compound	space group	system	method	remark	result	observed
ScTaRuFe	F-43m, #216	(110)-oriented surface, t_film = 4.4 Å	r2SCAN	-	E_surf 2.27 J m⁻²	-
TiTaSn	I4/mmm, #139	(001)-oriented surface, t_film = 14.6 Å	PET-OMAD-S (machine-learned potential)	-	E_surf 0.85 J m⁻²	-
MgRuNiAl	F-43m	(110) surface, 8.4 Å film	HSE06	-	computed electronic band gap 0.00 eV	-
YScO3	R3	Pb substituting for Sc (site 2 of 2), 1 in 8	PBEsol	-	total spin moment ms of the cell 1 μB; highest spin moment of any atom 0.168 μB	-
IrPdGe2	Pmn2_1, #31	(100)-oriented surface, t_film = 5.4 Å	HISS+SOC	-	computed electronic band gap 0.00 eV	-
CaPtPdIn	F-43m	-	OFR2	-	mean density of states in a window of roughly ±0.4 eV centred on EF 0.453 states/eV per atom	-
LaSO	Cmce	-	HSE06@PBE	-	computed electronic band gap 2.55 eV	optical gap = 2.56 eV (the onset of absorption within the sulphur pairs, at an unstated temperature, by diffuse reflectance, on a powder)
scheelite-type SrMoO4	I41/a	Ta substituting for Mo, 1 in 4	HSE06	doubtful: it includes the strain energy of another functional's geometry	energy of substitution 0.55 eV	-
AlB2-type TaB2	P6/mmm, #191	Al-on-Ta substitution (Al_Ta), Al doping level: 12.5%	HISS	-	mean density of states in a window of roughly ±0.4 eV centred on EF 0.248 states/eV per atom	-
VSnS2Se2	Pm, #6	2D sheet, 2L	r2SCAN+D3(BJ)	-	average nearest-neighbor distance 2.466 angstrom; thickness d from the bottommost to the topmost atom 8.942 angstrom; average interlayer spacing 5.922 angstrom	-
La3IrPt	C2/m, #12	(001)-oriented surface, t_film = 9.4 Å	r2SCAN	-	average nearest-neighbor distance 2.849 angstrom; geometric slab thickness excluding atomic radii 6.838 angstrom; shortest nearest-neighbor distance 2.741 angstrom	-
full-Heusler MnFe2Si	-	Sb-on-Mn substitution (Sb_Mn), substitution level 1/8	PBEsol+DMFT	-	maximum dynamically screened moment of a d shell in the paramagnetic state 2.830 μB; maximum instantaneous local moment of a d shell 3.133 μB	-